Simulation summary

Sc2Ga3AlN6 [P2/m, no. 10]; SevenNet-l3i5 (machine-learned potential); volume 10.2 Å³ per atom
In7As6Sb [R3m]; HSE06+D4; calculated band gap 0.00 eV
ScAlO3 [R3m, no. 160]; DFT (LDA); hole mass (harmonic mean over directions) 0.883 m_e
Pd4Au3Ag2Sn3 [P-3m1, no. 164], -1.2% (11-20) biaxial strain; DFT-PBEsol; volume 17.0 Å³ per atom
SiC3 [R3m, no. 160]; DFT-PBE; calculated smallest direct gap 3.066 eV
HfTi2NbN4 [Pmm2, no. 25]; DFT-PBE; density of states within about 0.2 eV of the Fermi level 0.402 states/eV per atom
ZrSe2 [P-3m1, no. 164], +2% [1-100] uniaxial strain, lateral dimensions fixed; PBE+D3(BJ); energy relative to the unstrained cell 3.027 meV/atom; uniaxial stress, positive in tension 2.205 GPa
Sb2Se2Te [R-3m, no. 166]; PET-OMAD-S+D3(BJ) (machine-learned potential); volume 26.3 Å³ per atom [lab value: Sb2Se2Te (R3m): volume = 28.79 Å³/atom (diffraction)]
BaCaTi2O6 [Imm2, no. 44], +2% (001) biaxial strain; DFT-PBEsol; volume 12.6 Å³ per atom
Ti2Pt2GeSi [Pmn21, no. 31], uniaxial strain ε = -1% along [010]; DFT-r2SCAN; longest distance from Ti to its first shell of neighbours 3.378 Å; mean transverse strain 0.298 %
Ga2SbAsSe3Te3, atomically thin sheet; DFT-PBEsol (remark: doubtful); electron affinity 5.17 eV
InGaSe2 [P-6m2, no. 187]; DFT (LDA); formation energy -0.49 eV per atom
CoAl [R-3m, no. 166], +1% (0001) biaxial strain; DFT (LDA); density of states within about 0.2 eV of the Fermi level 0.919 states/eV per atom; mean Fermi velocity 2.542 10⁵ m/s; spin polarisation near the Fermi level -39.48 %; largest spin moment on one atom 1.256 μB
CuIn [R-3m, no. 166], external pressure of 20 GPa; DFT-PBE; lattice constant a 2.948 Å; lattice constant c 12.28 Å; density 9.614 g/cm³; mean distance to the nearest neighbour 2.662 Å; shortest distance from In to its first shell of neighbours 2.662 Å; longest distance from In to its first shell of neighbours 2.662 Å
NiIn [P3m1, no. 156], cell parameters taken from AgIn; DFT-PBE; calculated band gap 0.00 eV
Sn3SiC2 [P3m1, no. 156], cell parameters taken from Ge3SiC2; rev-vdW-DF2; density of states within about 0.2 eV of the Fermi level 0.329 states/eV per atom